DFT results

## Eu4I6O in P63mc, #186
PBE+U results
volume: 35.8 Å³/atom
measured: volume 34.07 Å³/atom (293 K, diffraction)

## ordered GaP0.5As0.5 in P-4m2, #115, -0.5% equibiaxial strain in (100)
PBEsol results
lowest optical phonon at the zone centre (negative if imaginary): 67.78 cm⁻¹